Calculated properties

monoclinic ordered Ge₀.₂₅Si₀.₇₅O₂ [P2/m, #10] by rigid-ion Morse (force field) -> volume 8.6 Å³/atom
tetragonal Pt₂Co₃Ni₃ [P4mm, #99] by EAM (force field) -> volume 11.6 Å³/atom
α-PbO2-type GeO2 [Pbcn] by DFT (PBEsol) -> volume 9.5 Å³/atom [observed: GeO2 (P42/mnm): volume = 9.26 Å³/atom (diffraction)]
beta-NiAs₂, -0.8% biaxial strain parallel to (001) by PET-MAD-S 1.6 (machine-learned potential) -> volume 16.2 Å³/atom [observed: unstrained NiAs2 (Pnnm): volume = 16.29 Å³/atom (diffraction)]
A15 Ta₃Sn by DFT (PBEsol) -> volume 18.2 Å³/atom [observed: volume = 18.36 Å³/atom (diffraction)]
WMo2ReS8 [Imm2], +0.8% biaxial strain in the (010) plane by PBE+D3(BJ) -> volume 17.4 Å³/atom
rhombohedral InCu₃O₂ [R3̄m, #166], +2.4% biaxial strain parallel to (0001) by CHGNet 0.3.0 (machine-learned potential) -> volume 15.2 Å³/atom
hexagonal VC [P6₃/mmc, #194] by PET-OMAD-S (machine-learned potential) -> volume 10.3 Å³/atom [observed: VC (Fm-3m): volume = 9.14 Å³/atom (diffraction)]
rhombohedral Ga₂PBr [R3m, #160] by DFT-LDA -> volume 24.8 Å³/atom
In5N2As3 [C2], -0.5% biaxial strain in the (001) plane by DFT (PBEsol) -> volume 22.1 Å³/atom
tetragonal PbSrSn₂O₆ [P4/mmm, #123] by DFT-LDA -> volume 13.1 Å³/atom
tetragonal NiCu [I4₁/amd, #141], +0.75% biaxial strain parallel to (001) by MACE-MPA-0 (machine-learned potential) -> volume 11.4 Å³/atom
rhombohedral InGa₂AlO₆ [R3, #146], +2% strain applied along the [0001] axis by MACE-MPA-0 (machine-learned potential) -> volume 10.5 Å³/atom
trigonal Cu₂AlGaO₄ [P312, #149] by SevenNet-l3i5 (machine-learned potential) -> volume 10.8 Å³/atom
orthorhombic SnSi₂ [Imm2, #44] by rev-vdW-DF2 -> volume 25.2 Å³/atom
AgAuO [P4/mmm] by DFT (PBE) -> volume 16.5 Å³/atom
cubic Sr₂WMoO₆ [Fm3̄m, #225] by r2SCAN meta-GGA -> volume 12.8 Å³/atom
trigonal SnSeTe [P3m1, #156], at 2 gigapascals by DFT-LDA -> volume 26.2 Å³/atom
hexagonal Hf₃CN₂ [P6₃22, #182], +2.4% biaxial strain parallel to (0001) by r2SCAN meta-GGA -> volume 12.3 Å³/atom
trigonal ordered In₀.₅Ga₀.₅N [P3m1, #156], +1.5% strain applied along the [11̄00] axis by r2SCAN meta-GGA -> volume 13.6 Å³/atom
Li2O [Fm-3m], +1.2% biaxial strain in the (110) plane by DFT (PBEsol) -> volume 8.2 Å³/atom [observed: unstrained Li2O (Fm-3m): volume = 8.19 Å³/atom (diffraction)]
rhombohedral SrZrO₃ [R3m, #160] by DFT (PBE) -> volume 14.5 Å³/atom [observed: SrZrO3 (Pnma): volume = 13.79 Å³/atom (diffraction)]
orthorhombic CaSrTi₂O₆ [Pmm2, #25] by r2SCAN meta-GGA -> volume 11.8 Å³/atom
cubic MoCo₂ [Fd3̄m, #227] by DFT (PBE) -> volume 12.2 Å³/atom